Computed values

tetragonal rutile VO$_{2}$, +3% uniaxial strain along [100] | LDA | D(E) averaged from about 0.2 eV below to about 0.2 eV above E$_{F}$: 0.692 states/eV per atom | spin polarisation near the Fermi level: 41.42 % | largest single-site spin moment (m$_{max}$): 0.815 μ_B
Ag2CrSiO5 in P4/nmm | PBE+U | net spin moment: 0.2 μ_B/atom
Fe4Co3Mn in P4/mmm | LDA | D(E) averaged from about 0.2 eV below to about 0.2 eV above E$_{F}$: 1.150 states/eV per atom | spin polarisation near the Fermi level: -20.98 % | largest single-site spin moment (m$_{max}$): 2.607 μ_B
TiTa2NbCo8 in P3m1 | r2SCAN (remark: doubtful: it includes the strain energy of another functional's geometry) | E$_{f}$: -0.1 eV per atom
Cu$_{2}$ZnSnO$_{4}$ in P-3m1, -2.4% biaxial strain in the (0001) plane | PBE (remark: doubtful: the smearing may have much effect on the result) | net spin moment: 0.0 μ_B/atom
Mn$_{3}$FePt$_{12}$ in P4/mmm | LDA | D(E) averaged from about 0.4 eV below to about 0.4 eV above E$_{F}$: 0.903 states/eV per atom | spin polarisation near the Fermi level: 13.61 % | largest single-site spin moment (m$_{max}$): 3.565 μ_B
Cs$_{2}$HgF$_{4}$ in I4/mmm, +3% biaxial strain in the (001) plane, other dimensions held | WC | theoretical smallest valence-to-conduction band gap at the same k-point: 3.383 eV
In$_{2}$GaYN$_{4}$ in Pm, -1% uniaxial strain along [001] | PBEsol | electron effective mass m*: 0.12 m0
CdZnSSe in P3m1 | PBEsol | E$_{f}$: -0.6 eV per atom
MoReS$_{4}$ in P-6m2 | rev-vdW-DF2 | E$_{f}$: -0.7 eV per atom
CdI2-type SiS$_{2}$ | PBE+D3(BJ) | volume: 18 Å3/atom [expt.: SiS2 (I-42d): volume 21.34 Å³/atom (diffraction)]
body-centered cubic Ti, at 1.5 GPa | EAM (force field) | volume: 17 Å3/atom [expt.: Ti (Im-3m) at ambient pressure: volume 17.68 Å³/atom (298 K, diffraction)]
ordered WS$_{1.5}$Se$_{0.5}$ in P-3m1, P-3m1 order with 20% unlike pairs | GFN1-xTB (tight binding) (remark: doubtful: it relaxed to a cell whose proportions differ from the given one's by over 8%) | volume: 17 Å3/atom
CuPt-ordered Ga$_{0.5}$Al$_{0.5}$As, -2.25% uniaxial strain along [0001] | SevenNet-l3i5 (machine-learned potential) | lowest Γ-point phonon frequency excluding acoustic modes (imaginary reported as negative): 67.73 cm⁻¹
SbBN$_{2}$ in C2/m, +1.2% biaxial strain in the (100) plane | B3LYP | theoretical smallest valence-to-conduction band gap at the same k-point: 1.864 eV
Pa in I4/mmm | PBEsol | volume: 23 Å3/atom [expt.: volume 24.94 Å³/atom (diffraction)]
InAl$_{3}$AsP$_{3}$ in Cm | r2SCAN | density ρ: 3.390 g cm⁻³ | mean distance to the closest neighbouring atom: 2.394 Å | cell length a: 13.20 Å | lattice parameter b: 3.976 Å | c lattice constant: 6.889 Å | β angle of the conventional unit cell: 100.0 deg
Ni2Ti2O7 in C2/m | PBE+U | volume: 12 Å3/atom
ordered Sc$_{0.75}$In$_{0.25}$N in C2/m, -1.5% biaxial strain in the (001) plane, other dimensions held | PET-OMAD-S+D3(BJ) (machine-learned potential) | strain-induced change in total energy: 8.264 meV atom⁻¹ | average in-plane stress (tensile positive): -8.149 GPa
LuYOsMg in F-43m, +1.6% uniaxial strain along [110] | WC | D(E) averaged from about 0.2 eV below to about 0.2 eV above E$_{F}$: 0.593 states/eV per atom | average Fermi velocity: 4.612 10⁵ m/s
ordered W$_{0.25}$Mo$_{0.75}$O$_{3}$, two-dimensional crystal | r2SCAN (remark: doubtful) | conduction band minimum below the vacuum level: 8.0 eV
Ag$_{2}$InScO$_{4}$ in P-3m1, +2% biaxial strain in the (0001) plane | HSEsol | theoretical E$_{g}$: 2.1 eV
ScSbSeTe2 in P21/m, -3% biaxial strain in the (001) plane | r2SCAN+D3(BJ) | maximum first-shell bond length around scandium: 3.019 Å | strain perpendicular to the (001) plane: 2.917 %
In$_{2}$GaSb$_{3}$ in P3m1, +4.5% biaxial strain in the (10-10) plane | PBEsol | D(E) averaged from about 0.2 eV below to about 0.2 eV above E$_{F}$: 0.061 states/eV per atom | average in-plane stress (tensile positive): 3.274 GPa
PtSn$_{4}$ in Ccce, +0.75% biaxial strain in the (001) plane | PBEsol | volume: 25 Å3/atom [expt.: unstrained PtSn4 (Ccce): volume 23.39 Å³/atom (diffraction)]
9R Li in R-3m, +2% uniaxial strain along [0001] | LDA | D(E) averaged from about 0.2 eV below to about 0.2 eV above E$_{F}$: 0.499 states/eV per atom | average Fermi velocity: 7.661 10⁵ m/s
ordered Ge$_{0.5}$Si$_{0.5}$O$_{2}$ in C2, +3% biaxial strain in the (001) plane | PBE | theoretical smallest valence-to-conduction band gap at the same k-point: 4.237 eV
Al$_{7}$PAs$_{6}$ in Imm2, +0.5% biaxial strain in the (001) plane | PBE | strain-induced change in total energy: 0.353 meV atom⁻¹ | average in-plane stress (tensile positive): 0.540 GPa
KY$_{2}$CuS$_{4}$ in Cmcm, -0.5% biaxial strain in the (001) plane | PBEsol | maximum first-shell bond length around potassium: 3.171 Å | strain perpendicular to the (001) plane: 0.318 %
Cr$_{11}$MnP$_{6}$ in Imm2 | PBE | largest single-site spin moment (m$_{max}$): 1.490 μ_B
NiZnAl$_{2}$ in P2$_{1}$/m, -1% biaxial strain in the (010) plane | PBE | maximum first-shell bond length around nickel: 2.960 Å | strain perpendicular to the (010) plane: 1.253 %
ordered Hf$_{0.5}$Zr$_{0.5}$N in Amm2 | PBE | D(E) averaged from about 0.4 eV below to about 0.4 eV above E$_{F}$: 0.261 states/eV per atom